{"compound": "IrIn2", "space_group": "Fddd", "system": "-0.75% uniaxial strain along [100]", "method": "PBEsol", "volume per atom [Å³ per atom]": 19.6}
{"compound": "CrCsAs₂S₇", "space_group": "C2, No. 5", "method": "r2SCAN", "remark": "not the ground state", "volume per atom [Å³ per atom]": 27.8}
{"compound": "SnTe₂", "space_group": "P6₃mc, No. 186", "method": "rev-vdW-DF2", "volume per atom [Å³ per atom]": 31.4}
{"compound": "NiCo2Si2", "space_group": "Pmma", "method": "PET-OMat-S (machine-learned potential)", "volume per atom [Å³ per atom]": 11.6}
{"compound": "Sn₃Ag₃Cu₄", "space_group": "P3m1, No. 156", "system": "-4.5% biaxial strain in the (0001) plane", "method": "SevenNet-l3i5 (machine-learned potential)", "volume per atom [Å³ per atom]": 18.7}
{"compound": "zinc blende WN", "method": "MACE-MPA-0 (machine-learned potential)", "volume per atom [Å³ per atom]": 11.9, "observed": "WN (P-6m2): volume = 10.23 Å³/atom (diffraction)"}
{"compound": "Cu₂SrSe₄", "space_group": "I4₁/a, No. 88", "system": "+1.2% biaxial strain in the (001) plane", "method": "PBEsol", "volume per atom [Å³ per atom]": 24.1}
{"compound": "SnMn₁₆Ge", "space_group": "C2/m, No. 12", "method": "PET-OMat-S (machine-learned potential)", "volume per atom [Å³ per atom]": 11.5}
{"compound": "Fe₄PtZr₅", "space_group": "P4/mmm, No. 123", "system": "spins alternating (100) planes", "method": "PBEsol", "volume per atom [Å³ per atom]": 15.8}
{"compound": "TiZnCd2In3", "space_group": "C2/m", "method": "r2SCAN", "volume per atom [Å³ per atom]": 22.0}
{"compound": "PtSiGe", "space_group": "I-4", "method": "r2SCAN", "volume per atom [Å³ per atom]": 17.0}
{"compound": "Ni₅Fe₂Mn", "space_group": "Cmmm, No. 65", "method": "MEAM (force field)", "volume per atom [Å³ per atom]": 11.4}
{"compound": "Ga₂Al₂N₂PAs", "space_group": "Cm, No. 8", "method": "MACE-MPA-0 (machine-learned potential)", "remark": "doubtful: it relaxed to a cell whose proportions differ from the given one's by over 8%", "volume per atom [Å³ per atom]": 15.7}
{"compound": "In₂Zn₅S₈", "space_group": "I4̄m2, No. 119", "system": "+1.6% uniaxial strain along [110]", "method": "PBEsol", "volume per atom [Å³ per atom]": 21.2}
{"compound": "Sn₅AuSc", "space_group": "P4/mmm, No. 123", "method": "PBEsol", "volume per atom [Å³ per atom]": 24.5}
{"compound": "Xe", "space_group": "Im3̄m, No. 229", "method": "rVV10", "volume per atom [Å³ per atom]": 55.6}
{"compound": "AuMgCaSi₂", "space_group": "I4̄m2, No. 119", "method": "PBEsol", "volume per atom [Å³ per atom]": 19.0}
{"compound": "Cu₂CaO₃", "space_group": "Pmmn, No. 59", "system": "-1% biaxial strain in the (001) plane", "method": "MACE-MPA-0 (machine-learned potential)", "volume per atom [Å³ per atom]": 12.7}
{"compound": "BiAgSr₂", "space_group": "Fm3̄m, No. 225", "method": "PBEsol", "volume per atom [Å³ per atom]": 30.9}
{"compound": "BAl2P2As", "space_group": "P3m1", "method": "HSE06", "volume per atom [Å³ per atom]": 18.2}
{"compound": "InGaNSb", "space_group": "P3m1", "system": "at 12 GPa", "method": "MACE-MPA-0 (machine-learned potential)", "volume per atom [Å³ per atom]": 17.8}
{"compound": "Hg4SrAs2", "space_group": "R-3m", "system": "-2.4% uniaxial strain along [11-20]", "method": "r2SCAN", "volume per atom [Å³ per atom]": 25.5}
{"compound": "RbKCdO2", "space_group": "I4mm", "system": "+3% biaxial strain in the (001) plane", "method": "HSE06", "volume per atom [Å³ per atom]": 24.7}
{"compound": "Sn₂In₂Au₅", "space_group": "P3̄m1, No. 164", "system": "at 1 GPa", "method": "BEEF-vdW", "volume per atom [Å³ per atom]": 23.5}
{"compound": "WMo2TiSe8", "space_group": "P3m1", "method": "vdW-DF2", "volume per atom [Å³ per atom]": 23.8}
{"compound": "HgMgS₂", "space_group": "Cm, No. 8", "method": "r2SCAN", "volume per atom [Å³ per atom]": 24.2}
{"compound": "beta-Sn", "method": "PBEsol", "volume per atom [Å³ per atom]": 26.9, "observed": "volume = 27.06 Å³/atom (298 K, diffraction)"}
{"compound": "C₂H₆Hg", "space_group": "P2₁/c, No. 14", "method": "HSE06+D3", "volume per atom [Å³ per atom]": 11.2}
{"compound": "PuSi", "space_group": "Fm3̄m, No. 225", "method": "LDA", "remark": "not the ground state", "volume per atom [Å³ per atom]": 22.2, "observed": "PuSi (Pnma): volume = 21.85 Å³/atom (diffraction)"}
{"compound": "Mg2Pb3Se3S2", "space_group": "Imm2", "system": "-1.5% uniaxial strain along [100]", "method": "r2SCAN", "volume per atom [Å³ per atom]": 24.9}
{"compound": "Al₃N₂As", "space_group": "I4̄m2, No. 119", "method": "TM", "volume per atom [Å³ per atom]": 13.6}
{"compound": "InBi2Se4", "space_group": "Pbam", "method": "MACE-MPA-0 (machine-learned potential)", "remark": "doubtful: it relaxed to a cell whose proportions differ from the given one's by over 8%", "volume per atom [Å³ per atom]": 29.2}